compound & symmetry & case & method & remark & result & measured \\
\hline
Mg$_3$Zn$_2$Se$_5$ & No. 119 & +2% strain applied along the [110] axis & r2SCAN & without LO-TO splitting & ω$_{max}$(Γ) 341 cm^-1 & - \\
L10 MnAl & - & (110) biaxial strain, ε = -2.4% & r2SCAN+SOC & - & magnetization M 1.32 Bohr magnetons per atom & - \\
Ba$_3$La$_4$Se$_9$ & No. 146 & - & HSE06 & - & computed minimum vertical band gap 2.915 eV & - \\
In$_2$SSe$_2$ & No. 166 & - & LDA & - & shear modulus (VRH average) 20.93 GPa; Young's modulus (Voigt–Reuss–Hill average) 54.06 GPa; single-crystal elastic constant C11 105.2 GPa; single-crystal elastic constant C12 43.73 GPa; single-crystal elastic constant C13 24.28 GPa & - \\
SrLa$_2$Se$_4$ & No. 227 & - & PBEsol & - & min. optical phonon freq. at Γ (imag. as negative) 30.88 cm^-1; mean electronic dielectric constant ε$_∞$ 5.455; direction-averaged n(0) 2.336; birefringence Δn (n$_e$ − n$_o$) 0.000 & - \\
Sc$_2$InAl$_2$N$_5$ & No. 160 & - & r2SCAN & - & cell volume per atom 10.4 Å^3/atom & - \\
P & No. 10 & -0.5% strain applied along the [010] axis & r2SCAN+D3(BJ) & without LO-TO splitting & ω$_{max}$(Γ) 480 cm^-1 & unstrained P (orthorhombic A17 black phosphorus, Cmce): highest zone-centre phonon = 467 cm⁻¹ (Raman) \\
YTlTeS & C2/m & - & PBEsol & - & compression modulus 41 GPa & - \\